{"compound": "In2AgAu3Sn3", "space_group": "No. 156", "method": "DFT (PBEsol)", "remark": "without LO-TO splitting", "highest zone-center phonon frequency [cm⁻¹]": 151}
{"compound": "Pt2Zn", "space_group": "P63/mmc", "method": "DFT (PBEsol)", "remark": "without LO-TO splitting", "highest zone-center phonon frequency [cm⁻¹]": 220}
{"compound": "MgHf4N5", "space_group": "No. 71", "method": "DFT (PBEsol)", "remark": "without LO-TO splitting", "highest zone-center phonon frequency [cm⁻¹]": 564}
{"compound": "FePd2Ni5", "space_group": "I4/mmm", "method": "EAM (force field)", "remark": "without LO-TO splitting", "highest zone-center phonon frequency [cm⁻¹]": 287}
{"compound": "CO2 (carbon dioxide)", "space_group": "No. 64", "system": "at 0.5 GPa", "method": "r2SCAN+rVV10", "remark": "without LO-TO splitting", "highest zone-center phonon frequency [cm⁻¹]": 2390, "measured": "CO2 (alpha-CO2 (cubic), Pa-3): highest zone-centre phonon = 2344 cm⁻¹ (film, 65 K, infrared transmission spectroscopy)"}
{"compound": "Ac2SH4", "space_group": "No. 166", "method": "DFT (PBEsol)", "remark": "without LO-TO splitting", "highest zone-center phonon frequency [cm⁻¹]": 1115}
{"compound": "Pu2O2S (plutonium(III) oxysulfide)", "space_group": "No. 164", "system": "uniaxially strained by +1.6% along [0001]", "method": "DFT (PBEsol)", "remark": "without LO-TO splitting", "highest zone-center phonon frequency [cm⁻¹]": 396}
{"compound": "Sr3ZrTi2O9", "space_group": "P-3m1", "method": "DFT (PBEsol)", "remark": "without LO-TO splitting", "highest zone-center phonon frequency [cm⁻¹]": 845}